compound, space group, case, theory, remark, calculated energy band gap [eV], experiment
GaSb, -, on the r2SCAN+rVV10 structure, HSE06, -, 0.87, band gap 0.68 eV (300 K)
RbBiGeS4, P21/c, -, B3LYP, it relaxed far from the starting structure, 3.61, RbBiGeS4 (monoclinic): band gap 2.23 eV
wurtzite BeO, P63mc, on the r2SCAN structure, HSE06, -, 9.57, band gap 10.2 eV (bromellite)
orthorhombic SiSe2, -, on the r2SCAN+rVV10 structure, DD-RSH-CAM with spin-orbit coupling, -, 3.29, SiSe2 (phase not stated): band gap 2.4 eV
LiInS2, Pna21, on the r2SCAN structure, r2SCAN with spin-orbit coupling, -, 2.74, "band gap 3.72 eV (orthorhombic wurtzite-type (beta-NaFeO2 type), single crystal, 80 K, optical absorption edge)"
Ba3P3O10Cl, #29, -, HSEsol, -, 7.07, -
stibnite Sb2S3, Pnma, -, r2SCAN, -, 1.54, "band gap 1.72 eV (orthorhombic, 298 K, direct)"
orthorhombic Sb2Se3, Pnma, on the r2SCAN+rVV10 structure, DD-RSH-CAM with spin-orbit coupling, -, 1.26, band gap 1.2 eV (300 K)
Ag5IO6, #167, on the r2SCAN structure, CAM-B3LYP, -, 4.04, band gap 1.4 eV (optical)
demicheleite-(Cl) (BiSCl), -, -, optB86b-vdW, -, 1.79, band gap 1.9 eV (powder)
Ba2SmInSe5, Cmc21, on the r2SCAN+rVV10 structure, r2SCANh, 4f levels left out, 2.06, -
Bi4O3(BO3)2, #14, -, HSE06+D3, -, 4.05, band gap 3.02 eV
BaMnO3, #186, on the r2SCAN+U structure, G₀W₀@HSE06, -, 4.63, -
KVO3, #57, -, HSE06, -, 4.79, "band gap 3.1 eV (powder, 295 K, diffuse reflectance)"
wurtz-kesterite Li2ZnSnSe4, -, -, PBE0, -, 3.27, band gap 1.87 eV (monoclinic)
KOs2O6, #227, -, rVV10, -, 0.00, "band gap 0 eV (β-pyrochlore, a metal, no gap)"
olivine-type Cd2GeO4, -, on the r2SCAN structure, r2SCANh, -, 2.58, band gap 3.15 eV (indirect)
Zn2MoO4(SeO3), #4, -, PBE, -, 3.78, -
Nb3Se5Cl7, P21/m, -, HSE06+D3, -, 1.98, "band gap 1.49 eV (monoclinic, 300 K)"
Ca5(BO3)3F, #8, -, PBE0, -, 6.73, -
cotunnite-type SnCl2, Pnma, on the r2SCAN+rVV10 structure, PBE0, -, 4.60, "band gap 3.9 eV (300 K, diffuse reflectance)"
Cs2AgF4, Cmce, -, optB86b-vdW, -, 0.37, "Cs2AgF4 (phase not stated): optical gap 2.2 eV (charge-transfer absorption, optical absorption)"
delta-Er2S3, P21/m, -, BLYP, 4f levels left out, 1.67, "band gap 2.58 eV (monoclinic, single crystal)"
monoclinic Na3AlF6, -, -, revPBE+D3, -, 7.08, -
goslarite (ZnSO4·7H2O), -, -, revPBE, -, 4.56, -
La3CuO2S3, Pnma, on the r2SCAN structure, TASK, -, 1.72, -
rhombohedral BiI3, #148, on the r2SCAN+rVV10 structure, HSE06, -, 3.08, "band gap 1.73 eV (trigonal layered, bulk)"
tetragonal CsPb2Br5, #140, -, PBE, -, 3.08, "optical gap 3.4 eV (tetragonal layered, single crystal, UV-vis absorption)"
Na2CdGe2Se6, #9, on the r2SCAN+rVV10 structure, HSE06, -, 2.45, -
orthorhombic ZnSiN2, #33, on the r2SCAN structure, HSE06 with spin-orbit coupling, -, 4.85, -
covellite CuS, P63/mmc, -, r2SCAN+rVV10, -, 0.00, -
Na2CdGe2S6, Cc, -, B3LYP, -, 3.50, -